Computed values

According to GGA-PBEsol, Al5PBi2Sb2 (space group #160) (+0.8% biaxial strain in the (0001) plane) has a lowest ω_opt(Γ) (< 0 if imaginary) of 27.85 cm-1.

At the mBEEF level, lutetium phosphate (space group #125) shows a formation energy of -3.14 eV per atom. In experiments on LuPO4 (I41/amd), the formation enthalpy is -1956 kJ/mol (powder, 298.15 K, oxide-melt solution calorimetry).

According to LDA+U, BaGd2O3 (space group P-3m1) (remark: not the ground state) has a density of electronic states g(E) within roughly 0.2 eV on either side of the Fermi level of 0.344 states/eV per atom, a spin polarization ratio near the Fermi energy of -1.48 % and a largest on-site spin moment of 6.896 μ_B.

According to PET-OMat-S+D3(BJ) (machine-learned potential), AlGaSnI6 (space group #146) has a lowest ω_opt(Γ) (< 0 if imaginary) of 22.96 cm-1.

At the DFT-LDA level, Ag2SiSe3 (space group P21/c) (remark: doubtful: it includes the strain energy of another functional's geometry) shows a formation energy of -0.20 eV per atom.

According to PET-OMat-S (machine-learned potential), alumina (space group #160) has a volume of 9.3 Å3/atom. In experiments on Al2O3 (R-3c), the volume is 8.49 Å³/atom (298 K, diffraction).

According to GW (G0W0 from HSE06), B5N3PAs (space group #44) (+2.25% shear strain between [001] and [100]) has a computed min. direct gap of 1.607 eV.

At the GGA-PBEsol level, Ba5Ta4O15 (space group P-3m1) (remark: without LO-TO splitting) shows a highest optical phonon frequency at Γ of 850 cm-1.